Simulation summary

With MACE-MPA-0 (machine-learned potential), we obtain for NaLaTi2O6 (P4/mmm, tetragonal) a lowest q = 0 optical phonon frequency ν_opt (minus sign if imaginary) of -40.24 cm⁻¹.
With r2SCAN, we obtain for Si3GeN4SeO (P1, triclinic) (under biaxial strain of -0.75% in the (100) plane) a strain energy E_s of 1.715 meV/atom and an average in-plane stress (σ_xx + σ_yy)/2 (tensile > 0) of -2.787 GPa.
With SevenNet-l3i5 (machine-learned potential), we obtain for MnFe2NiB2 (Cmm2, orthorhombic) a bulk modulus of 242 GPa.
Calculations on RuCoNi (I4mm, tetragonal) with PBE (remark: doubtful) yield a magnetic moment per atom of 0.4 μB/atom.
With PBEsol, we obtain for a freestanding sheet of Ti2SSe3 (lattice parameters set to Sn2SSe3 values) (remark: doubtful) an effective mass of electrons of 1.01 m_0.
With PBE, we obtain for CdZnSSe (P3m1, trigonal) a lowest q = 0 optical phonon frequency ν_opt (minus sign if imaginary) of 35.31 cm⁻¹.
Calculations on Ca2Mg2OF6 (Pmmn) (-2% biaxial strain in the (001) plane) with MACE-MPA-0 (machine-learned potential) yield a volume per atom of 13 Å^3/atom.
With PBEsol, we obtain for ScGa3B3 (R3m, rhombohedral) (remark: doubtful) a volume per atom of 16 Å^3/atom.
Calculations on HfTe2 (P-3m1, trigonal) (at 4 GPa) with PBE+D3(BJ) yield an electronic DOS in a window of about ±0.2 eV centered on the Fermi energy of 0.319 states/eV per atom, an average Fermi velocity of 6.171 10⁵ m/s, an orientationally averaged unscreened plasma frequency of 3.752 eV, an intraband plasma energy for polarisation parallel to the basal plane of 4.246 eV, an intraband plasma energy for polarisation parallel to the c axis of 2.482 eV and a ρ_0λ averaged over transport directions of 23.43 10⁻¹⁶ Ω m².
Calculations on TiPdSi2 (P21/m) (at 3 GPa) with optB88-vdW yield an electronic DOS in a window of about ±0.2 eV centered on the Fermi energy of 0.348 states/eV per atom.
Calculations on Ba2LaTaO6 (R-3, rhombohedral) with HSE06@PBE yield a computed VBM–CBM gap of 5.4 eV.
With PBEsol, we obtain for Pb3Si5C4 (P3m1, trigonal) (at 8 GPa) a volume change of -7.316 %.
With PBE+D3(BJ), we obtain for TiSn3S4Se4 (P3m1) (+1.5% biaxial strain in the (0001) plane, other dimensions held) a computed lowest direct band-gap energy E_dir of 0.381 eV.
With PBE+D3(BJ), we obtain for FeNbAs2Cl2 (P-6m2) a magnetic moment per atom of 0.0 μB/atom.
With PBE, we obtain for PdS2 (Pa-3, cubic) (lattice parameters set to PdSe2 values) an electronic DOS in a window of about ±0.4 eV centered on the Fermi energy of 0.623 states/eV per atom.
With PBE, we obtain for Ni3GeS4O (P-6m2, hexagonal) a volume per atom of 16 Å^3/atom.
With r2SCAN, we obtain for TiHfCN (P4/mmm, tetragonal) (under biaxial strain of +1% in the (001) plane) a volume per atom of 11 Å^3/atom.
Calculations on Ir2RhAl3 (P4/mmm, tetragonal) with PBE yield a unit-cell parameter a of 3.010 Å, a lattice parameter c of 9.035 Å, a calculated density of 11.52 g/cm³ and an average nearest-neighbor distance ⟨d_NN⟩ of 2.602 Å.
Calculations on La3YO6 (R-3, rhombohedral) (under biaxial strain of -1% in the (0001) plane) with MACE-MPA-0 (machine-learned potential) yield a volume per atom of 18 Å^3/atom.
With PBEsol, we obtain for Ga5InAs6 (P3m1) a shear modulus (VRH average) of 37.02 GPa, an E_Hill of 93.59 GPa, a C11 of 121.1 GPa, a C12 of 42.49 GPa, a C13 of 34.18 GPa and a C33 of 131.2 GPa.
Calculations on Th2GaH4 (I4/mcm, tetragonal) with PBEsol yield an electronic DOS in a window of about ±0.4 eV centered on the Fermi energy of 0.284 states/eV per atom, a shear modulus (VRH average) of 65.51 GPa, an E_Hill of 163.5 GPa, a C11 of 191.1 GPa, a C12 of 63.13 GPa and a C13 of 64.68 GPa.
Calculations on Mg2SnSe3 (Immm) with r2SCAN yield a formation enthalpy of -1.0 eV/atom.
With rev-vdW-DF2, we obtain for HfPtS4 (P2/m, monoclinic) a distance from hafnium to the closest atom in its first coordination shell of 2.536 Å and a largest Hf–ligand distance in the first coordination shell of 2.544 Å.
Calculations on NaFeO2 (P41212) (started as P41212) with optB86b-vdW (remark: not the ground state) yield a magnetic moment per atom of 1.2 μB/atom. When NaFeO2 (R-3m) is measured, the saturation moment per atom is 1.25 μB (in a saturating field, pulsed-field magnetization to 25 T).